{"compound": "Cs2LiSb", "space_group": "F-43m", "method": "optB88-vdW", "V/N [Å³ per atom]": 38.3}
{"compound": "AlPTe3Se", "space_group": "P1", "method": "PBEsol", "V/N [Å³ per atom]": 29.7}
{"compound": "CsLaSTe", "space_group": "R3m, No. 160", "method": "WC", "V/N [Å³ per atom]": 36.3}
{"compound": "B2Al2N3As", "space_group": "Cmm2", "method": "LDA", "V/N [Å³ per atom]": 10.0}
{"compound": "ordered Mg₀.₄Cd₀.₆S", "space_group": "R3m, No. 160", "system": "at p = 2 GPa", "method": "PET-OMat-S (machine-learned potential)", "V/N [Å³ per atom]": 24.1}
{"compound": "Cd2Mg3ZnSe6", "space_group": "P1", "method": "r2SCAN0", "V/N [Å³ per atom]": 26.2}
{"compound": "HfTiTe4", "space_group": "P2/m", "method": "rVV10", "V/N [Å³ per atom]": 29.7}
{"compound": "VPSe", "space_group": "Immm", "method": "r2SCAN", "remark": "doubtful", "V/N [Å³ per atom]": 15.5}
{"compound": "MgRh₅", "space_group": "R32, No. 155", "system": "biaxially strained by +2.4% in the (0001) plane", "method": "HSE06", "V/N [Å³ per atom]": 14.2}
{"compound": "Sr₂CdAsSb", "space_group": "Cmc2₁, No. 36", "system": "biaxially strained by +1% in the (010) plane", "method": "r2SCAN", "V/N [Å³ per atom]": 31.9}
{"compound": "Cu₂Al₂SeS₃", "space_group": "C2, No. 5", "system": "uniaxially strained by -1% along [010]", "method": "PET-OMAD-S (machine-learned potential)", "V/N [Å³ per atom]": 18.8}
{"compound": "Mg₂LiAg", "space_group": "Fm3̄m, No. 225", "method": "MACE-MPA-0 (machine-learned potential)", "V/N [Å³ per atom]": 18.6}
{"compound": "In₂Ga₅P₇", "space_group": "I4̄m2, No. 119", "method": "PBEsol", "V/N [Å³ per atom]": 21.5}
{"compound": "RhMg", "space_group": "R-3m", "method": "PBEsol", "V/N [Å³ per atom]": 14.7, "measured": "RhMg (Pm-3m): volume 14.88 Å³/atom (diffraction)"}
{"compound": "Ti3C2Ge", "space_group": "P63/mmc", "system": "+1.6% biaxial strain in the (0001) plane", "method": "r2SCAN", "V/N [Å³ per atom]": 12.6}
{"compound": "CdMgZn2Te4", "space_group": "I-4", "method": "r2SCAN+D3(BJ)", "V/N [Å³ per atom]": 30.8}
{"compound": "zinc oxide", "system": "uniaxially strained by +2% along [112̄0]", "method": "PET-OMat-S (machine-learned potential)", "V/N [Å³ per atom]": 12.5, "measured": "unstrained ZnO (P63mc): volume 11.90 Å³/atom (298 K, diffraction)"}
{"compound": "SnSiGe2", "space_group": "C2/m", "method": "HISS", "V/N [Å³ per atom]": 24.4}
{"compound": "ordered SrS₀.₅Se₀.₅", "space_group": "R3m, No. 160", "method": "PBEsol", "V/N [Å³ per atom]": 28.3}
{"compound": "In₂Ga₅P₃As₄", "space_group": "R3m, No. 160", "method": "PET-OMAD-S (machine-learned potential)", "V/N [Å³ per atom]": 23.1}
{"compound": "MgYIr2Ga2", "space_group": "P-3m1", "method": "PBEsol", "V/N [Å³ per atom]": 17.2}
{"compound": "Nb₄CN", "space_group": "Cmmm, No. 65", "method": "AM05", "V/N [Å³ per atom]": 13.8}
{"compound": "Sr₂P", "space_group": "Pnnm, No. 58", "method": "HSE12s", "V/N [Å³ per atom]": 39.1}
{"compound": "ordered Cd₀.₇₅Zn₀.₂₅Se", "space_group": "R3m, No. 160", "system": "at p = 1 GPa", "method": "PBEsol", "V/N [Å³ per atom]": 26.2}
{"compound": "BaCu3O4", "space_group": "Cmmm", "system": "+4.5% uniaxial strain along [001]", "method": "BEEF-vdW", "V/N [Å³ per atom]": 16.4, "measured": "unstrained BaCu3O4 (Cmmm): volume 14.80 Å³/atom (diffraction)"}
{"compound": "VTaNbIr", "space_group": "F-43m", "method": "HSE06", "V/N [Å³ per atom]": 15.4}
{"compound": "BeZn₂S₃", "space_group": "Imm2, No. 44", "system": "at p = 9 GPa", "method": "PET-OMAD-S (machine-learned potential)", "V/N [Å³ per atom]": 15.9}
{"compound": "ordered MgS₀.₂Se₀.₈", "space_group": "Immm, No. 71", "system": "at p = 2 GPa", "method": "r2SCAN", "V/N [Å³ per atom]": 19.3}
{"compound": "K₂Mg₂PSb", "space_group": "P4mm, No. 99", "method": "r2SCAN", "V/N [Å³ per atom]": 28.4}
{"compound": "MgCd2ZnTe4", "space_group": "P-42m", "method": "PET-OMAD-S (machine-learned potential)", "V/N [Å³ per atom]": 32.4}
{"compound": "B₄PN₃", "space_group": "Imm2, No. 44", "method": "r2SCAN+rVV10", "V/N [Å³ per atom]": 10.9}
{"compound": "Zr₂Pd₃Ag", "space_group": "P4mm, No. 99", "method": "LAK", "V/N [Å³ per atom]": 18.7}